First-principles data

BaNiCu2 (R3m) | HSE06 | computed band gap 0.0 eV
K$_2$Na$_2$MgZn$_3$P$_4$ (Fmm2), +3% axial strain in the [100] direction | DD-RSH-CAM | computed band gap 1.8 eV
SrCaSn$_2$O$_6$ (Imm2) | HSE06 | computed band gap 3.8 eV
KH (Pm-3m), on the lattice of RbH | PBEsol | computed band gap 1.9 eV
orthorhombic PtSi (Pnma), +2% axial strain in the [001] direction | vdW-DF-C09 | computed band gap 0.0 eV; vs experiment: unstrained PtSi (B31, Pnma): band gap = 0 eV (a metal, no gap)
HfMoSe2Te2 (P-3m1), on the lattice of HfZrSe2Te2 | r²SCAN+rVV10 (remark: doubtful: the gap is so narrow that the bands may be crossed or inverted) | computed band gap 0.0 eV
Al$_2$CrN$_3$ (C2/m) | HSE06 | computed band gap 2.6 eV
HfVZnGa (F222) | HISS | computed band gap 0.0 eV
SrMgSi (P42/mmc) | r²SCAN | computed band gap 0.0 eV
Sr4Ti3O10 (I4/mmm), -0.5% biaxial strain in the (001) plane | TM | computed band gap 2.0 eV; vs experiment: Sr4Ti3O10 (I4/mmm): band gap = 3.39 eV (film, 49.3 nm, in the basal plane, ellipsometry and reflectivity)
PtAu$_2$Zn (Cmm2) | HISS | computed band gap 0.0 eV
Hf$_5$TiS$_6$ (P-62m), -1% (0001) biaxial strain | r²SCAN+SOC | computed band gap 0.0 eV
Pt$_4$SiGe$_3$ (Pm) | PBEsol | computed band gap 0.0 eV
Cs$_2$MgH$_4$ (I4/mmm), -2.4% (100) biaxial strain | r²SCAN | computed band gap 3.6 eV
Al2InGaTe2SeS (Cm) | optB86b-vdW | computed band gap 1.1 eV
Hf$_2$AlC (C2/m) | HSE06 | computed band gap 0.0 eV